{"formula": "Al2NP", "sg": "R3m", "case": "neutral Al-site vacancy (V(Al)) (4-fold site), biaxially strained by -1.5% in the (0001) plane (ordered-cell indices), supercell of 28 atoms, chemical potentials of the pure elements", "xc": "SevenNet-0 (machine-learned potential)", "E_form [eV]": 1.4}
{"formula": "3R-MoS2", "sg": "R3m", "measured": "volume = 17.73 Å³/atom (diffraction)", "xc": "LDA", "volume per atom [A^3/atom]": 17}
{"formula": "ordered YGa2Sc0.5Al0.5N4", "sg": "P3m1", "xc": "PBEsol", "theoretical density [g/cm³]": 5.066, "⟨dNN⟩ [Å]": 1.985, "lattice parameter a [Å]": 3.334, "lattice parameter c [Å]": 21.82, "avg. distance from Al to its 4 NNs [Å]": 1.976, "avg. distance from Sc to its 4 NNs [Å]": 2.077}
{"formula": "rock-salt columbium carbide", "case": "(0 0 1) face, 4.5 Å thick", "xc": "r2SCAN", "D(E) averaged from about 0.2 eV below to about 0.2 eV above EF [states/eV per atom]": 0.335}
{"formula": "Al2Li3Pd3", "sg": "Pmm2", "case": "neutral O interstitial (O(i)), 32-atom simulation cell", "xc": "PBE", "displacement d_max of the most displaced host atom [Å]": 0.270}
{"formula": "BiSbSTe2", "sg": "R3m", "xc": "LDA+SOC", "remark": "doubtful: it includes the strain energy of another functional's geometry", "enthalpy of formation [eV/atom]": -0.2}
{"formula": "Hg2CdS3", "sg": "P3m1", "case": "Li at the Cd position (Li(Cd)), on 1 of 4 sublattice sites", "xc": "PBE", "remark": "doubtful", "total spin moment ms of the cell [μB]": 0.302, "maximum atom-resolved spin moment [μB]": 0.018}
{"formula": "1T-hafnium(IV) sulfide", "case": "isolated sheet, 4 layers thick", "xc": "PBE+D3(BJ)", "electron affinity [eV]": 5.2}
{"formula": "ReSTe", "sg": "R3m", "case": "isolated sheet, 1 monolayer", "xc": "PBE+D3(BJ)", "energy of cleavage [J/m2]": 0.7}
{"formula": "InCd", "sg": "P4/nmm", "case": "(1 1 0) face, 4.5 Å thick", "xc": "LDA (VWN)", "remark": "doubtful: the k-mesh, or the interpolation on it, may be too coarse", "D(E) averaged from about 0.2 eV below to about 0.2 eV above EF [states/eV per atom]": 0.696}
{"formula": "ordered MnSi0.5Ge0.5", "sg": "P2_1", "case": "(0 0 1) face, 4.6 Å thick", "xc": "r2SCAN", "vacuum work function [eV]": 4.3}
{"formula": "α-stannous selenide", "case": "isolated sheet, 3 layers thick", "measured": "SnSe (orthorhombic (GeS-type, Pnma)): electron affinity = 4.03 eV ((100) face, photoemission plus optical absorption)", "xc": "rev-vdW-DF2", "electron affinity [eV]": 3.8}